ZrSnO₄ (I4̄m2), +1.6% equibiaxial strain in (001); LDA; computed direct band gap: 3.335 eV
In₅AlP₃As₃ (P3m1); r2SCANh; computed direct band gap: 1.275 eV
Al₄NP₂As (P4̄m2); HSE; computed direct band gap: 1.696 eV
Sn₆S₂SeTe₃ (C2/m), cell parameters taken from Pb₆S₂SeTe₃; HISS+SOC; computed direct band gap: 0.315 eV
GaAl2N3 (Imm2), -1% biaxial strain in the (001) plane; DD-r2SCANH; computed direct band gap: 5.379 eV [measured: GaAl2N3 (alloy, P63mc): band gap 4.87 eV (film, optical transmittance and reflectance)]
Cd₃S₂Te (P6₃mc); HSE; computed direct band gap: 0.748 eV
GeBi₂Se₄ (R3̄m), external pressure of 1.5 GPa; HSE; computed direct band gap: 0.705 eV
bismuth orthoniobate (C2/c), +2% equibiaxial strain in (001); HSE; computed direct band gap: 4.057 eV [measured: unstrained BiNbO4 (P-1): band gap 3.36 eV (powder, diffuse reflectance)]
Li2AcBSe3S (Cm); GGA-PBEsol; computed direct band gap: 1.361 eV
BeZn₅Te₆ (P3m1); TASK; computed direct band gap: 2.768 eV
CrVO4-type indium orthophosphate; PBE0; computed direct band gap: 5.505 eV
Ga3BP4 (R3m); r2SCAN+D3(BJ); computed direct band gap: 1.025 eV
InAl₃AsP₃ (R3m); rMS-RPBEl; computed direct band gap: 2.267 eV
lead hafnium oxide (R3m); GGA-PBEsol; computed direct band gap: 2.969 eV [measured: PbHfO3 (perovskite, Pbam): band gap 3.4 eV (optical measurement)]
RbKAs₂F₈ (C2); GGA-PBEsol; computed direct band gap: 4.811 eV
WSTe (P3̄m1), +0.8% equibiaxial strain in (0001); r2SCAN+D3(BJ); computed direct band gap: 1.499 eV